Calculated properties

Calculations on VW2SiGe5 in Cm with PBEsol yield a density of 10.36 g cm⁻³, a mean nearest-neighbor separation of 2.615 Å, a unit cell dimension a of 12.29 Å, a lattice parameter b of 4.618 Å, a lattice parameter c of 4.670 Å and an interaxial angle β in the conventional cell of 101.6 degrees.
With SevenNet-l3i5 (machine-learned potential), we obtain for S replacing N (SN) in Ca2NCl in P-3m1, #164 (substitution level 1/9) a ΔE_sub of -1.47 eV.
With HSEsol, we obtain for a sheet of SbAsP2 in P1 (2 layers) (remark: doubtful: the step to a band edge, which was taken from another method's bands, may not hold here) a computed band gap of 0.48 eV.
With PBE, we obtain for In2GaAl3N6 (indium gallium aluminum nitride) in P3m1, #156 a unit cell dimension a of 3.274 Å and a lattice parameter c of 16.23 Å.
Experimentally, bulk GeSe0.5S0.5 (alloy, Pnma) has a smallest direct gap of 1.38 eV (polarised absorption and photoreflectance). Calculations on a two-dimensional (2D) nanosheet of ordered GeSe0.5S0.5 in Pmc21, #26 (3L) with rev-vdW-DF2 yield a computed lowest direct band-gap energy E_dir of 1.070 eV.
Calculations on a two-dimensional (2D) nanosheet of ordered Sn0.5Ge0.5Se in Pmc21, #26 (1L) with SevenNet-0 (machine-learned potential) (remark: doubtful: it includes the strain energy of another functional's geometry) yield an E_form of -0.30 eV per atom.
With PBEsol, we obtain for a cubic GeTe(100) slab (film 6.0 angstroms in thickness) a mean nearest-neighbor separation of 2.703 Å, a z_max − z_min of the slab's atomic positions of 3.066 Å and a shortest interatomic distance d_min of 2.703 Å.
With r2SCAN, we obtain for a neutral In interstitial (In_i) in In3GaAs2Sb2 in Pm, #6 (supercell of 32 atoms) a N(E) within ~0.4 eV of EF of 0.376 states/eV per atom.
With PBEsol, we obtain for the (11-20) surface of GaAlNP in R3m (5.3 Å film) (remark: doubtful: it includes the strain energy of another functional's geometry) a surface formation energy of 0.90 J/m2.
With PBEsol, we obtain for neutral Sn on the Ge site (SnGe) in GeSiCSn in P3m1, #156 (relative to the pure elements, supercell of 36 atoms) (remark: doubtful: it includes the strain energy of another functional's geometry) a formation enthalpy of 0.83 eV.
With WC, we obtain for the (010) surface of CdSbS2Br in C2/m (3.9 Å film) (remark: doubtful: it includes the strain energy of another functional's geometry) a surface formation energy of 0.25 J/m2.
Calculations on a Li2ZnGeO4(010) slab in C2/m, #12 (film 7.3 angstroms in thickness) with MACE-MPA-0 (machine-learned potential) yield a surface formation energy of 1.04 J/m2.
With MACE-MPA-0 (machine-learned potential), we obtain for a tetragonal perovskite SrHfO3(100) slab (film 5.7 angstroms in thickness) a surface formation energy of 1.04 J/m2.
With PBE, we obtain for an ordered W0.5Mo0.5(010) slab in Cmmm, #65 (film 6.7 angstroms in thickness) a computed band gap of 0.00 eV.
With r2SCAN, we obtain for a Ti2HfCN2(10-10) slab in P-3m1, #164 (film 8.0 angstroms in thickness) a mean nearest-neighbor separation of 2.034 Å, a z_max − z_min of the slab's atomic positions of 6.766 Å and a shortest interatomic distance d_min of 1.955 Å.
Calculations on the (100) surface of TiW in Cmmm (6.3 Å film) with PBEsol yield a surface formation energy of 3.00 J/m2.